HfSTe, 2D sheet, strained +1.5% along both in-plane axes | DFT-PBE (remark: doubtful) | electron affinity 5.21 eV
Ti8N5 in P-4m2, -0.75% isotropic strain within the (100) plane | DFT (LDA) | density of states within about 0.4 eV of the Fermi energy 0.569 states/eV per atom
AuCuSn2 in P3m1, uniaxial strain ∥ [0001]: +2% | DFT-r2SCAN | average lateral strain -0.530 %
ordered Hf0.5Zr0.5O2 in Cmmm, shear strain of +4.5% between the [100] and [010] directions | SevenNet-l3i5+D3(BJ) (machine-learned potential) | total energy per atom referenced to zero strain 2.581 meV atom⁻¹ | τ_shear 1.433 GPa
YScAlN3 in P3m1 | DFT-r2SCAN | compression modulus 205 GPa
WMoS2Se2 in P3m1, +2% biaxial strain in the (0001) plane | PBE+D3(BJ) | lattice strain perpendicular to the (0001) planes -0.696 %
GaAl2P3 in I-4m2, -2% isotropic strain within the (100) plane | DFT-PBEsol | theoretical smallest direct gap 1.477 eV
Ge2SnSe2Te in Imm2 | PET-MAD-S 1.6 (machine-learned potential) | formation energy per atom -0.18 eV/atom
ordered HgS0.5Se0.5 in P3m1, -3.6% isotropic strain within the (0001) plane | DFT-PBEsol | volume 26.2 Å3/atom
ErNbInC in P63mc | DFT-PBE | density of states within about 0.2 eV of the Fermi energy 0.937 states/eV per atom | spin polarisation near the Fermi level -47.18 % | maximum local spin moment 2.671 Bohr magnetons
Ca3Mn2O7 in Cmcm | DFT-r2SCAN | net magnetic moment μ 0.50 μ_B/atom
α-quartz silica, uniaxial strain ∥ [0001]: +1% | PET-MAD-S 1.6 (machine-learned potential) | total energy per atom referenced to zero strain 0.399 meV atom⁻¹ | stress along the uniaxial loading direction (positive for tension) 1.007 GPa
SnCdSSe in Pmm2 | DFT-PBE (remark: doubtful) | electron effective mass 0.33 m_e
Ca2ZrSnO6 in Pmm2 | rigid-ion Morse (force field) | compression modulus 150 GPa
CdZn3S3Se in R3m, uniaxial strain ∥ [0001]: -1.5%, transverse dimensions constant | DFT-PBEsol | total energy per atom referenced to zero strain 2.077 meV atom⁻¹ | stress along the uniaxial loading direction (positive for tension) -1.832 GPa
Gd4Zn5Ge6 in Cmc21 | PBE+U | unit-cell parameter a 4.281 Å | unit-cell parameter b 18.76 Å | lattice parameter c 15.49 Å; vs experimental value: a = 4.249, b = 18.663, c = 15.423 Å (diffraction, on the paper's own axes)